Simulation summary

crystal	space group	system	functional	remark	result	measured
TiSc<sub>3</sub>O<sub>2</sub>	P6<sub>3</sub>/mmc	P = 6 GPa	DFT-r2SCAN	-	volume 13.8 Å3/atom	-
In<sub>2</sub>Ti<sub>6</sub>N	P-3m1	P = 4.5 GPa	DFT-PBEsol	-	volume 15.3 Å3/atom	-
Sc4In3Te	Cmmm	-	DFT (LDA)	doubtful: it includes the strain energy of another functional's geometry	formation energy from the elements -0.47 eV/atom	-
Ti<sub>4</sub>SrBa<sub>5</sub>O<sub>14</sub>	Amm2	P = 3 GPa	LAK	-	m<sub>e</sub>* 0.70 m_e	-
Ti12Cu3Ni	I4/mmm	-1% uniaxial strain along [110]	DFT-HSE06	-	volume 15.6 Å3/atom	-
CuNi<sub>2</sub>NbTi	Ama2	-	HISS	-	mean density of states in a window of roughly ±0.4 eV centred on E<sub>F</sub> 0.560 states/eV per atom	-
Mg<sub>4</sub>SSe<sub>2</sub>Te	Ama2	-	DFT-PBEsol	-	formation energy from the elements -1.14 eV/atom	-
Al<sub>5</sub>W<sub>2</sub>Ti	P4/mmm	-	EAM (force field)	-	minimum optical phonon frequency ω<sub>min</sub> at the Γ point (imaginary modes negative) 65.38 cm^-1	-
Ir<sub>5</sub>MoSi<sub>4</sub>	P4/mmm	-	DFT-PBEsol	without LO-TO splitting	ω<sub>max</sub>(Γ) 450 cm^-1	-
In<sub>3</sub>YLa<sub>2</sub>S<sub>6</sub>	C2/m	ε<sub>biax</sub> = +0.75% in the (010) plane	HSE12	-	theoretical energy gap 2.23 eV	-
PbCs<sub>2</sub>F<sub>2</sub>Br<sub>4</sub>	C2/m	-	DFT-PBEsol	-	volume 33.2 Å3/atom	-
Au<sub>3</sub>Ag<sub>2</sub>MgBa	C2	-	HSE12s	-	theoretical energy gap 0.00 eV	-
Zr<sub>3</sub>MgC	Pm-3m	-	MACE-MPA-0 (machine-learned potential)	-	v<sub>L</sub> (polycrystal) 5.944 km/s; v<sub>t</sub> (polycrystal) 3.255 km/s; θ<sub>D</sub> from the mean sound velocity 402.4 K	-
Nb<sub>3</sub>TiSi<sub>2</sub>Sn<sub>2</sub>	P3m1	-	DFT-r2SCAN	-	mean density of states in a window of roughly ±0.2 eV centred on E<sub>F</sub> 0.430 states/eV per atom; isotropic shear modulus μ (Hill approximation) 61.84 GPa; E<sub>Hill</sub> 159.7 GPa; elastic modulus C<sub>11</sub> 170.1 GPa; elastic modulus C<sub>12</sub> 95.25 GPa; elastic modulus C<sub>13</sub> 107.5 GPa	-
PtPd<sub>2</sub>La<sub>3</sub>Li<sub>3</sub>Si<sub>3</sub>	Imm2	-	DFT-HSE06	-	theoretical energy gap 0.45 eV	-
ordered Hf<sub>0.75</sub>Zr<sub>0.25</sub>O<sub>2</sub>	Cm	-	B3LYP	-	theoretical energy gap 5.23 eV	-
CaAg<sub>2</sub>Br<sub>4</sub>	C2/m	-	PET-OMAD-S (machine-learned potential)	-	compression modulus 22 GPa	-
Tl3Ga3Se4Te2	Cm	-	r²SCAN+D3(BJ)	-	volume 29.8 Å3/atom	-
HfOBr2	R3m	at 0.5 GPa	vdW-DF3-opt2	-	volume 20.1 Å3/atom	-
C40 titanium disilicide	-	-	DFT (LDA)	-	volume 13.5 Å3/atom	TiSi2 (Fddd): volume 14.14 Å³/atom (diffraction)
C<sub>5</sub>H<sub>8</sub>O<sub>3</sub>S<sub>2</sub>	P2<sub>1</sub>/c	P = 1 GPa	r²SCAN+D3(BJ)	-	m<sub>e</sub>* 2.01 m_e	-
Ga<sub>2</sub>IrPtBa	I-4m2	-	DFT-HSE06	-	mean density of states in a window of roughly ±0.2 eV centred on E<sub>F</sub> 0.309 states/eV per atom	-
ordered Sn<sub>0.5</sub>Si<sub>0.5</sub>As	I-42d	-	rMS-RPBEl	-	formation energy from the elements 0.12 eV/atom	-
CrTi<sub>6</sub>Sb<sub>2</sub>	Amm2	uniaxially strained by -1% along [001]	MACE-MPA-0 (machine-learned potential)	doubtful: it relaxed to a cell whose proportions differ from the given one's by over 8%	E<sub>strain</sub> 0.565 meV per atom; uniaxial stress (tension positive) -1.052 GPa	-